{"compound": "orthorhombic BaPb4Te2S3", "space_group": "Imm2", "method": "HSE06", "V/N [A^3/atom]": 31}
{"compound": "Sc6GeTe5", "space_group": "C2/m", "method": "HSE06", "V/N [A^3/atom]": 25}
{"compound": "monoclinic nickel palladium boride (Ni5Pd3B4)", "space_group": "Cm", "method": "MACE-MPA-0 (machine-learned potential)", "V/N [A^3/atom]": 11}
{"compound": "hexagonal intermetallic ZrAu2Al", "space_group": "P63/mmc", "method": "PBEsol", "V/N [A^3/atom]": 18}
{"compound": "NaLiMnI4", "space_group": "I-4", "method": "HSE06", "V/N [A^3/atom]": 42}
{"compound": "hexagonal intermetallic Zr2Ga", "space_group": "P63/mmc", "experiment": "Zr2Ga (I4/mcm): volume = 20.39 Å³/atom (diffraction)", "method": "PBEsol", "V/N [A^3/atom]": 19}
{"compound": "ZrRu2Si2", "space_group": "I4/mmm", "method": "HSE06", "V/N [A^3/atom]": 15}
{"compound": "tetragonal intermetallic Hf4FeZn", "space_group": "P4/mmm", "method": "SevenNet-0 (machine-learned potential)", "V/N [A^3/atom]": 19}
{"compound": "monoclinic rubidium silver sulfide (RbAgS3)", "space_group": "C2/c", "method": "HSE06", "V/N [A^3/atom]": 30}
{"compound": "Ga3AlP3As", "space_group": "Pmm2", "method": "PBEsol", "V/N [A^3/atom]": 21}
{"compound": "Hf2PbC", "space_group": "P63/mmc", "method": "PBEsol", "V/N [A^3/atom]": 18}
{"compound": "tetragonal intermetallic W2Mo5", "space_group": "I4/mmm", "method": "PBEsol", "V/N [A^3/atom]": 15}
{"compound": "tetragonal intermetallic LaSc4Ni5", "space_group": "P4/mmm", "method": "PBEsol", "V/N [A^3/atom]": 16}
{"compound": "tetragonal intermetallic FeRh2Pt", "space_group": "I-4m2", "method": "SevenNet-0 (machine-learned potential)", "V/N [A^3/atom]": 14}
{"compound": "tetragonal silver zinc aluminum selenide (AgZn2AlSe4)", "space_group": "I-42m", "method": "PBEsol", "V/N [A^3/atom]": 23}
{"compound": "tetragonal cesium cobalt sulfide (CsCo2S2)", "space_group": "I4/mmm", "method": "PBEsol", "V/N [A^3/atom]": 19}
{"compound": "tetragonal intermetallic Sc3Pt2In", "space_group": "P4/mmm", "method": "r²SCAN", "V/N [A^3/atom]": 19}
{"compound": "tetragonal lanthanum iron silicide (LaFeSi)", "space_group": "P4/nmm", "method": "MACE-MPA-0 (machine-learned potential)", "V/N [A^3/atom]": 20}
{"compound": "Ga5As4Sb", "space_group": "I-4", "method": "PBEsol", "V/N [A^3/atom]": 24}
{"compound": "monoclinic HfTaNbWSi2", "space_group": "Cm", "method": "PET-OMAD-S (machine-learned potential)", "V/N [A^3/atom]": 16}
{"compound": "orthorhombic intermetallic BaCaSn", "space_group": "Pnma", "method": "r²SCAN", "V/N [A^3/atom]": 38}
{"compound": "orthorhombic intermetallic Ti2TaNb3Mo10", "space_group": "Pmmm", "method": "MACE-MPA-0 (machine-learned potential)", "V/N [A^3/atom]": 16}
{"compound": "In8Bi4Se3S", "space_group": "C222", "method": "PBEsol", "V/N [A^3/atom]": 27}
{"compound": "rhombohedral intermetallic Zr4Ru", "space_group": "R-3m", "method": "r²SCAN", "V/N [A^3/atom]": 21}
{"compound": "Cu5AgAl9", "space_group": "C2", "method": "EAM (force field)", "V/N [A^3/atom]": 15}
{"compound": "Nb2CrB2", "space_group": "P4/mbm", "method": "MACE-MPA-0 (machine-learned potential)", "V/N [A^3/atom]": 11}
{"compound": "orthorhombic CaBiO2I", "space_group": "Cmcm", "method": "PBEsol", "V/N [A^3/atom]": 21}
{"compound": "tetragonal intermetallic TiVRh2", "space_group": "P4/mmm", "method": "MACE-MPA-0 (machine-learned potential)", "V/N [A^3/atom]": 14}
{"compound": "orthorhombic GaB2P3", "space_group": "Imm2", "method": "r²SCAN", "V/N [A^3/atom]": 14}
{"compound": "LaRhSn2", "space_group": "Cmcm", "method": "PBEsol", "V/N [A^3/atom]": 24}
{"compound": "monoclinic Ga3PAs2", "space_group": "Pm", "method": "r2SCAN+D4", "V/N [A^3/atom]": 22}
{"compound": "wurtsalt ZnZrN2", "space_group": "P3m1", "method": "PBEsol", "V/N [A^3/atom]": 12}